Formula, Space group, Case, Method, Remark, Result, expt.
rhombohedral Sb2Se3, R-3m, -, rev-vdW-DF2, -, D_calc 5.87 g/cm^3; decomposition energy (negative if stable) -42 meV atom⁻¹; electronic DOS g(EF) 0.00 per eV per atom, Sb2Se3 (Pnma): density = 5.81 g/cm³ (300 K)
hexagonal C3MgW2, P63/mmc, -, DFT (r2SCAN), -, D_calc 11.13 g/cm^3; decomposition energy (negative if stable) 248 meV atom⁻¹; cohesion energy 6.62 eV/atom; electronic DOS g(EF) 0.45 per eV per atom, -
rhombohedral GeSnTe2, R3m, -, DFT (r2SCAN), -, D_calc 6.08 g/cm^3; decomposition energy (negative if stable) 32 meV atom⁻¹; cohesion energy 3.04 eV/atom, -
orthorhombic Al2MgN4Ti, Pmn21, -, DFT (r2SCAN), -, formation energy -1.52 eV/atom, -
rhombohedral B3V, R-3m, (10-14) surface plane, DFT (r2SCAN), -, surface energy σ 2.92 J m⁻², -
rhombohedral PbTiO3 (lead titanate), R3m, -, r2SCANh, -, calculated minimum vertical gap between the valence and conduction bands 3.46 eV; calculated E_gap with SO coupling 3.30 eV; D_calc 8.09 g/cm^3, "PbTiO3 (macedonite, tetragonal, P4mm): density = 7.82 g/cm³ (natural mineral)"
Sr3Mg6Si5, P63/m, (12-33) surface, DFT (r2SCAN), may be polar, surface energy σ 0.89 J m⁻², -
BaZnF4, Cmc21, -, DFT (r2SCAN), -, K0 62 GPa, -
rhombohedral As3Se2, R-3m, -, DFT (r2SCAN), -, "defect-free London length λL calculated with r2SCAN, including the spin-orbit correction if any 79 nm; ξ_clean (r²SCAN, incl. spin-orbit coupling correction, if any) 616 nm; product λ⟨ω²⟩ of EPC constant and mean square phonon frequency in r2SCAN, with any SOC correction 87 meV²; logarithmic average phonon frequency ω_log in r2SCAN, including any spin-orbit correction 9.2 meV", -
tetragonal LiNiPdSb, P4/nmm, -, DFT (PBEsol), -, G 36 GPa; E 99 GPa, -
tetragonal N2ScTi, I41/amd, (001) surface plane, DFT (PBEsol), -, surface energy σ 1.44 J m⁻², -
tetragonal Fe3Al (triiron aluminide), I4/mmm, "double counting: fixed, bands: r2scan, kelvin: 600", r2SCAN+DMFT at 600 K with a fixed double counting, -, relative change in resistivity for a tenfold reduction in the assumed scattering rate 9 %; DMFT power factor in the paramagnetic state at 600 K 0.4 μW/(cm K²); electronic contribution to the thermal conductivity of the paramagnetic phase at 600 K (DMFT) 9.8 W/m·K, -
orthorhombic CrTaO4 (chromium tantalate), Pmc21, -, r2SCAN+U, -, K0 123 GPa, "CrTaO4 (alloy, P42/mnm): bulk modulus = 181 GPa"
orthorhombic O9PbSr2Zr3, Pnma, temperature: 300, Boltzmann equation in r2SCAN, -, average frequency-normalised phonon broadening at 300 K at the r2SCAN level 3.8 %; proportion of the phonon thermal conductivity due to interband tunnelling at 300 K in r2SCAN 36 %, -
D023 Ag3Mg, -, -, DFT (r2SCAN), -, G 32 GPa; E 86 GPa, -
monoclinic BiO6ScSr2, P21/c, -, DFT (r2SCAN), -, atomic volume 13.8 Å³ per atom, -